Computed values

When double perovskite NaLa$_2$TaO$_6$ is calculated with r2SCAN, the electron effective mass is 2.44 mₑ. When hexagonal CaZnPH in P6$_3$mc, hexagonal is calculated with WC (remark: doubtful: it includes the strain energy of another functional's geometry), the E$_f$ is -0.8 eV/atom. When hexagonal LaFCl$_2$ in P6$_3$/mmc, hexagonal (-0.8% equibiaxial strain in (0001)) is calculated with HSE06+BSE (remark: doubtful), the binding energy of the lowest Q = 0 exciton is 1.410 eV, the lowest dipole-allowed exciton energy is 4.817 eV and the BSE refractive index at 589 nm is 1.863. When cubic CoIr$_3$ in Pm$\bar{3}$m, cubic is calculated with r2SCAN, the density of electronic states g(E) within roughly 0.2 eV on either side of the Fermi level is 1.374 states/eV per atom and the mean carrier speed at the Fermi energy is 4.124 10⁵ m/s. In experiments on unstrained ZnS (cubic, F-43m), the band gap is 3.68 eV (298 K). We ran HSE06 on 10H-ZnS (strained +0.75% in shear between [11$\bar{2}$0] and [1$\bar{1}$00]) and found that its theoretical smallest direct gap is 3.396 eV. We ran r2SCAN on tetragonal ScOs$_2$Ge$_2$ in I4/mmm, tetragonal and found that its density of electronic states g(E) within roughly 0.2 eV on either side of the Fermi level is 0.628 states/eV per atom, its G$_{Hill}$ is 53.02 GPa, its polycrystalline Young's modulus (Hill) is 144.4 GPa, its elastic stiffness coefficient c$_{11}$ is 236.9 GPa, its elastic stiffness coefficient c$_{12}$ is 134.6 GPa and its elastic stiffness coefficient c$_{13}$ is 142.2 GPa. In experiments on Co (P63/mmc), the band gap is 0 eV (a metal, no gap). When orthorhombic Co in Cmcm, orthorhombic (moments aligned ferromagnetically) is calculated with HSE12, the theoretical E$_{gap}$ is 0.0 eV. We ran r2SCAN on tetragonal MnNi$_5$Al in P4/mmm, tetragonal (remark: not the ground state; doubtful) and found that its average volume per atom is 12 Å³ per atom. When calcium titanate-type MgAl$_2$O$_4$ (+2.4% equibiaxial strain in (001)) is calculated with PET-MAD-S 1.6 (machine-learned potential), the elastic strain energy is 13.11 meV/atom and the mean biaxial stress (tension positive) is 9.798 GPa. We ran PET-OMAD-S+D3(BJ) (machine-learned potential) on hexagonal PF$_3$ in P6$_3$, hexagonal (pressure: 4 GPa) and found that its average volume per atom is 13 Å³ per atom. We ran HSE06 on orthorhombic CaH$_2$F$_4$ in Fddd, orthorhombic and found that its theoretical E$_{gap}$ is 10.0 eV. When monoclinic NbV$_8$Mo in C2/m, monoclinic is calculated with HSE06, the density of electronic states g(E) within roughly 0.2 eV on either side of the Fermi level is 1.013 states/eV per atom.